{"compound": "trigonal Ti3Ta2", "space_group": "P3m1", "method": "PET-OMAD-S (machine-learned potential)", "shear modulus (VRH average) [GPa]": 23.89, "aggregate Young's modulus Y (VRH) [GPa]": 67.85, "elastic stiffness coefficient c11 [GPa]": 176.3, "elastic stiffness coefficient c12 [GPa]": 152.4, "elastic stiffness coefficient c13 [GPa]": 94.51, "elastic stiffness coefficient c33 [GPa]": 237.6}
{"compound": "trigonal HfSnSSe3", "space_group": "P3m1", "system": "(0001) in-plane biaxial strain of +3%, no out-of-plane cell relaxation", "method": "DFT (PBE)", "calculated direct band gap [eV]": 1.107}
{"compound": "Mn6FeNi7", "space_group": "P4/mmm", "method": "SevenNet-0 (machine-learned potential)", "remark": "doubtful: it relaxed to a cell whose proportions differ from the given one's by over 8%", "formation energy per atom [eV/atom]": -0.03}
{"compound": "orthorhombic SnGeSSe", "space_group": "Pmc21", "system": "+1.5% [001] uniaxial strain", "method": "HSE06 hybrid DFT", "calculated direct band gap [eV]": 1.544}
{"compound": "orthorhombic Ba2SnTiO6", "space_group": "Pmm2", "method": "DFT (PBEsol)", "calculated VBM–CBM gap [eV]": 2.16}
{"compound": "hexagonal WN", "space_group": "P-6m2", "system": "under biaxial strain of +1% in the (0001) plane", "method": "DFT-LDA", "density of states N(E) averaged over approximately EF ± 0.2 eV [states/eV per atom]": 0.479, "Fermi-surface average of vF [10⁵ m/s]": 7.391, "E_strained − E_unstrained [meV atom⁻¹]": 4.486, "avg. in-plane stress (+ = tension) [GPa]": 6.904}
{"compound": "1T-TaSe2", "space_group": "P-3m1", "system": "-4.5% biaxial strain in the (0001) plane", "method": "DFT-LDA", "remark": "without LO-TO splitting", "ω_max(Γ) [1/cm]": 283}
{"compound": "SrSbSe2Cl", "system": "sheet", "method": "DFT (PBEsol)", "average nearest-neighbor distance [Å]": 2.753, "out-of-plane distance between the outermost atoms [Å]": 10.99, "unit cell dimension a [Å]": 4.287, "avg. NN distance at the Cl site (4 neighbors) [Å]": 2.878}
{"compound": "monoclinic Ge2OF5", "space_group": "C2/m", "method": "DFT (PBE)", "remark": "doubtful", "direction-averaged hole mass mh (harmonic mean) [m_e]": 2.190}
{"compound": "monoclinic ScAl3N4", "space_group": "Pm", "method": "DFT (PBE)", "energy measured from that of the Cm ordering with an unlike-pair fraction of 42% [meV atom⁻¹]": -13.96}
{"compound": "Li8HfO6", "space_group": "R-3", "system": "at 12 GPa", "method": "r2SCAN meta-GGA", "calculated direct band gap [eV]": 6.562}
{"compound": "SnGe2SiO8", "space_group": "P2/m", "system": "+1% biaxial strain in the (001) plane", "method": "DFT (PBEsol)", "remark": "without LO-TO splitting", "ω_max(Γ) [1/cm]": 836}
{"compound": "BiTaS2Se2", "system": "sheet", "method": "DFT (PBE)", "density of states N(E) averaged over approximately EF ± 0.2 eV [states/eV per atom]": 0.231}
{"compound": "C40 CrSi2", "method": "HSE06 hybrid DFT", "calculated VBM–CBM gap [eV]": 1.23, "lab value": "band gap 0.35 eV (C40, single crystal)"}
{"compound": "HfNbCN", "space_group": "P3m1", "method": "WC", "density of states N(E) averaged over approximately EF ± 0.2 eV [states/eV per atom]": 0.673, "Fermi-surface average of vF [10⁵ m/s]": 2.947}
{"compound": "tetragonal PbTi2SiO6", "space_group": "P4/mmm", "method": "DFT (PBE)", "remark": "doubtful: it includes the strain energy of another functional's geometry", "formation energy per atom [eV/atom]": -2.11}
{"compound": "trigonal SiC", "space_group": "P3m1", "method": "PBEsol+D3(BJ)", "calculated direct band gap [eV]": 2.746, "lab value": "SiC (3C, F-43m): smallest direct gap 6.0 eV (298 K)"}
{"compound": "Sr2TiPbO6", "space_group": "Amm2", "method": "mBJ", "calculated VBM–CBM gap [eV]": 1.55}
{"compound": "Pd3Sn2Bi2", "space_group": "Cm", "system": "at 9 GPa", "method": "SevenNet-0 (machine-learned potential)", "volume [Å³ per atom]": 20.9}
{"compound": "monoclinic MoPtS4", "space_group": "P2/m", "method": "PBE+D3(BJ)", "remark": "without LO-TO splitting", "ω_max(Γ) [1/cm]": 352}
{"compound": "hexagonal ZrTiAs2", "space_group": "P-6m2", "system": "9% unlike-species pairs, P-6m2 ordering", "method": "PET-OMat-S (machine-learned potential)", "shear modulus (VRH average) [GPa]": 65.04, "aggregate Young's modulus Y (VRH) [GPa]": 164.6, "elastic stiffness coefficient c11 [GPa]": 173.3, "elastic stiffness coefficient c12 [GPa]": 71.54, "elastic stiffness coefficient c13 [GPa]": 95.56, "elastic stiffness coefficient c33 [GPa]": 184.8}
{"compound": "GaSb-I", "method": "PBE+rVV10L", "volume [Å³ per atom]": 29.5}
{"compound": "FeCoSi4", "space_group": "P4/mmm", "method": "revPBE", "density of states N(E) averaged over approximately EF ± 0.4 eV [states/eV per atom]": 0.603}
{"compound": "wurtzite InP", "method": "DFT (PBEsol)", "calculated VBM–CBM gap [eV]": 0.65, "lab value": "InP (P63mc): band gap 1.42 eV (nanostructure, 300 K, photoluminescence)"}
{"compound": "monoclinic RbMg4ScAs4", "space_group": "P2/m", "system": "under biaxial strain of +1% in the (001) plane", "method": "DFT (PBEsol)", "maximum distance from Rb to its first-shell neighbors [Å]": 3.724, "strain component in the direction normal to (001) [%]": -0.664}
{"compound": "pyrite-type RuS2", "system": "-1.5% [111] uniaxial strain", "method": "DFT (PBE)", "unit cell dimension a [Å]": 5.633, "calculated density [g cm⁻³]": 6.140, "average nearest-neighbor distance [Å]": 2.254, "shortest bond length from Ru to its first coordination sphere [Å]": 2.348, "maximum distance from Ru to its first-shell neighbors [Å]": 2.370, "mean transverse normal strain [%]": 0.412, "lab value": "unstrained RuS2 (pyrite, Pa-3): a = 5.607 Å, density 6.248 g/cm³ (298 K, X-ray diffraction)"}
{"compound": "hexagonal Sc2O2S", "space_group": "P63/mmc", "system": "+0.5% [1-100] uniaxial strain", "method": "rSCAN", "conduction-band effective mass [m_e]": 0.79}
{"compound": "TiSiC2", "space_group": "P3m1", "system": "on the lattice of ZrSiC2", "method": "rev-vdW-DF2", "conduction-band effective mass [m_e]": 0.93}
{"compound": "orthorhombic Sr2SCl2", "space_group": "Ibam", "method": "DFT-LDA", "remark": "doubtful: it relaxed to a cell whose proportions differ from the given one's by over 8%", "formation energy per atom [eV/atom]": -2.59}
{"compound": "tetragonal MnO2", "space_group": "P42nm", "system": "+0.5% [110] uniaxial strain", "method": "r2SCAN meta-GGA", "mean transverse normal strain [%]": -0.078}
{"compound": "monoclinic MgZn3O4", "space_group": "Cm", "system": "under biaxial strain of +2.4% in the (100) plane", "method": "HSE06@PBE", "calculated direct band gap [eV]": 3.073, "lab value": "Mg0.25Zn0.75O (alloy, wurtzite, P63mc): band gap 3.8 eV (film, 300 K, optical absorption)"}
{"compound": "hexagonal Na3P", "space_group": "P63/mmc", "method": "rVV10", "remark": "doubtful: it includes the strain energy of another functional's geometry", "formation energy per atom [eV/atom]": -0.40, "lab value": "formation enthalpy -32 kcal/mol (Na3As type)"}